We ran r²SCAN+rVV10 on a Ga_Al center (10-fold site) in FeAl3Si2 in Pbcn (1 of 12 replaced) (remark: doubtful: it includes the strain energy of another functional's geometry) and found that its substitution energy E_sub is 0.3 eV.
When FeAs2O in Pmc2_1 is calculated with GW (G0W0 from r²SCAN) (remark: doubtful), the calculated energy separation between the highest filled and lowest empty states is 0.468 eV.
We ran HISS on the (10-10) surface of Cu3Sn in P63/mmc (14.3 Å film) and found that its DOS near E_F (about ±0.2 eV) is 0.262 states/eV per atom.
When an In_Ni center in Ni (nickel) in Fm-3m (1 of 27 replaced) is calculated with PET-OMat-S (machine-learned potential), the substitution energy E_sub is 0.4 eV.
We ran DFT-r2SCAN on a La_Y center in YAlGe in I4/mmm (1 of 10 replaced) and found that its DOS near E_F (about ±0.4 eV) is 0.404 states/eV per atom.
We ran r²SCAN+rVV10 on a neutral Fe-on-Au antisite in Hf5Fe2Au in I4/mcm (32-atom cell, from the pure elements) (remark: doubtful: it includes the strain energy of another functional's geometry) and found that its E_form is 2.3 eV.
We ran BEEF-vdW on a (010)-oriented surface of PtAg3 in C2/m (t_film = 5.7 Å) and found that its DOS near E_F (about ±0.2 eV) is 0.270 states/eV per atom.
When the (11-20) surface of CaTiSb2 in R3m (4.0 Å film) is calculated with DFT-r2SCAN, the average nearest-neighbor distance is 2.742 Å, the slab thickness between the outermost nuclei is 2.760 Å and the shortest interatomic contact is 2.638 Å.
When W4STe7 in P1 is calculated with DFT-HSE06, the calculated largest eigenvalue gap in the neighborhood of the Fermi level is 1.037 eV and the calculated energy separation between the highest filled and lowest empty states is 1.037 eV.
As measured, undoped GdAlO3 (Pnma) has an optical gap of 7.08 eV (host exciton energy). We ran DFT-HSE06 on a Cd_Al center in gadolinium aluminate perovskite (doped with 12.5% cadmium) and found that its calculated largest eigenvalue gap in the neighborhood of the Fermi level is 5.896 eV, its calculated energy separation between the highest filled and lowest empty states is 0.548 eV, its cell spin magnetic moment is 57 μB and its maximum atom-resolved spin moment is 6.936 μB.
When MgAg2SnTe4 in I-4 is calculated with DFT-HSE06, the calculated largest eigenvalue gap in the neighborhood of the Fermi level is 1.188 eV and the calculated energy separation between the highest filled and lowest empty states is 1.188 eV.
When Ti2Cr2CuTe8 in Imm2 is calculated with DFT-PBEsol, the DOS near E_F (about ±0.4 eV) is 0.437 states/eV per atom, the spin polarization near E_F is 20.79 %, the maximum atom-resolved spin moment is 2.824 μB and the ΔH_mix relative to Ti4CuTe8 (F-43m) and Cr4CuTe8 (F-43m) is -0.057 meV/atom.
We ran r²SCAN+D3(BJ) on a (10-10)-oriented surface of Ti3Nb3GeSi2 in P-62m (t_film = 11.8 Å) and found that its specific surface energy is 3.1 J/m².
When a thin (110)-oriented layer of HfZrAg2 (film thickness ~7 Å) is calculated with mBEEF, the calculated E_gap is 0.0 eV.
We ran DFT-PBEsol on MgRh2PtB in P4/mmm and found that its DOS near E_F (about ±0.4 eV) is 0.628 states/eV per atom.
We ran rVV10 on a sheet of PtSnV2Se8 in C2/m (1 layer) and found that its cleavage energy E_cl is 0.5 J/m².
We ran DFT-HSE06 on a Pd_Au center in WPt6Au in P4/mmm (1 of 4 replaced) and found that its DOS near E_F (about ±0.4 eV) is 0.518 states/eV per atom.
When a V_W^0 center (site 2 of 4) in TaW4S9Te in R3m (periodic cell with 45 atoms) is calculated with rVV10, the DOS near E_F (about ±0.4 eV) is 0.257 states/eV per atom.
Measurements on undoped Bi2Se2Te (alloy, R-3m) find a band gap of 0.25 eV (ARPES at 10-80 K). When a Sc_Bi center in skippenite (Bi2Se2Te) in R-3m (1 of 14 replaced) is calculated with OFR2, the calculated largest eigenvalue gap in the neighborhood of the Fermi level is 1.076 eV and the calculated energy separation between the highest filled and lowest empty states is 1.076 eV.
When Ti2Pd2Sn in R-3m is calculated with r²SCAN+SOC, the net magnetic moment μ is 0.4 μB/atom.
We ran DFT-PBEsol on Ca2Pd3RhGe2P2 in C2 and found that its DOS near E_F (about ±0.4 eV) is 0.538 states/eV per atom and its ΔH_mix relative to CaRh2GeP (I4mm) and CaPd2GeP (I4mm) is 20.07 meV/atom.
We ran DFT-r2SCAN on AuCu5Sn3Bi3 in P3m1 and found that its a-axis lattice constant is 4.302 Å and its unit-cell edge length c is 15.53 Å.
When an Ag_Pd center in TiPdZn2 in F-43m (1 of 8 replaced) is calculated with OFR2 (remark: doubtful: it includes the strain energy of another functional's geometry), the substitution energy E_sub is 1.3 eV.
We ran DFT-r2SCAN on a neutral Y-on-In antisite in Y6RhIn2 in P-62m (27-atom cell) and found that its average displacement of first-nearest-neighbor atoms away from the defect site is 0.070 Å and its largest displacement of a host atom is 0.139 Å.